compound  space group  functional  result  expt.
tetragonal sodium tetraiodoaluminate  I41/a  r2SCAN+rVV10  atomic volume 41.7 A^3/atom  NaAlI4 (Pnma): volume 41.29 Å³/atom (diffraction)
cubic lanthanum bismuth telluride La4Bi3Te  Pm-3m  r²SCAN  density ρ 7.50 g/cm3; formation energy ΔEcp relative to the most competing phases 1 meV per atom; cohesion energy 4.57 eV per atom; total DOS at the Fermi energy 0.30 per eV per atom  -
orthorhombic thallium strontium bismuth sulfide TlSr2BiS4  Cmmm  r2SCAN+rVV10  formation energy per atom -1.50 eV per atom  -
Li2Ca3Ge2Te6  R-3m  r2SCAN+rVV10  net spin moment 0.00 μ_B/atom  -
Sr2Rh3As  R-3m  GGA-PBE  net spin moment 0.00 μ_B/atom  -
tetragonal SrNiGeH  P4/nmm  GGA-PBEsol  phonon-limited resistivity along the most conductive direction at 300 K 39.74 uOhm cm; ratio of the resistivity along the least conductive direction to that along the most conductive 8.16; resistivity of a square wire of width 8 nm at 300 K 51.3 uOhm cm  -
monoclinic GeSi2O6  P21/c  r²SCAN  electronic part of the relative permittivity (εel) 2.54; min ω_opt(Γ) 65 1/cm; highest Γ-point phonon frequency including LO–TO splitting 1227 1/cm  -
K2CN2  C2/m  r2SCAN, of the electrons alone, at long wavelengths  index of refraction (n) 1.619; optical birefringence 0.264  -
monoclinic NiSbAs  Cc  r²SCAN  atomic volume 20.4 A^3/atom  -
Mn4AsP3  Pm  r2SCAN, from the Fermi surface  mean intraband plasma frequency 2.18 eV  -
cubic rubidium potassium cobalt fluoride Rb2KCoF6  Fm-3m  r²SCAN  density ρ 3.91 g/cm3; formation energy ΔEcp relative to the most competing phases -27 meV per atom; cohesion energy 4.01 eV per atom  -
triclinic CdIn2Te3Se  P1  r2SCAN+rVV10  density ρ 5.67 g/cm3; formation energy ΔEcp relative to the most competing phases 7 meV per atom; cohesion energy 2.93 eV per atom  -
rhombohedral Hf2GeTe2  R-3m  r2SCAN+rVV10  formation energy per atom -0.87 eV per atom  -
trigonal lanthanum oxyselenide  P-3m1  r²SCAN  atomic volume 20.8 A^3/atom  volume 20.44 Å³/atom (diffraction)
monoclinic cesium sodium cadmium oxide CsNaCd3O4  Cm  a calculation of effective masses (r2SCAN on HSE06's structure, without spin-orbit coupling)  r²SCAN mean hole effective mass mh* 3.05 m0; electron effective mass for density of states calculations 0.26 m0; m*e along the lightest axis 0.25 m0; heaviest principal electron mass 0.33 m0; energy of the next band above the CBM at the same k-point, relative to the CBM 3.86 eV; DOS effective mass md* for holes 3.74 m0  -
triclinic Li4TeO5  P-1  r²SCAN  net spin moment 0.00 μ_B/atom  -